Simulation summary

crystal & symmetry & system & method & calculated E_gap [eV] & experiment \\
\hline
ZrSiC2 & P3m1 & - & RPBE & 0.69 & - \\
Hf2ZrTiO8 & Pmm2 & at 10 GPa & HSE06 & 3.90 & - \\
BeHgZn2Te4 & I-42m & - & HSE06@PBE & 1.88 & - \\
YVO3 & Imma & +2% uniaxial strain along [010], other dimensions held & PBEsol & 0.00 & unstrained YVO3 (perovskite, Pnma): band gap = 1.7 eV (single crystal, RIXS at O K edge) \\
Sb2Se3 & Pnma & - & PBE+D3(BJ) & 0.77 & band gap = 1.2 eV (300 K) \\
RbH8InN4 & P4/n & - & PBE0@PBE & 4.57 & - \\
stannite Cu2HgSnSe4 & I-42m & - & HSE06 & 0.31 & band gap = 0.17 eV (stannite, 300 K, direct) \\
CaCd2P2 & P-3m1 & -1.6% uniaxial strain along [11-20] & HSE06@PBE & 1.65 & unstrained CaCd2P2 (P-3m1): band gap = 1.58 eV (powder, photoluminescence) \\
ordered Sn0.5Ge0.5S & Pmn21 & at 8 GPa & LDA (VWN) & 0.29 & - \\
HfCo6Ge4Si2 & P-6m2 & -2% biaxial strain in the (11-20) plane & PBEsol & 0.00 & - \\
InAlO3 & R3 & - & HSE06@PBE & 3.97 & - \\
SnTiO3 & Amm2 & on the lattice of GeTiO3 & PBE0 & 2.78 & unstrained SnTiO3 (R-3): band gap = 1.82 eV (powder, diffuse reflectance) \\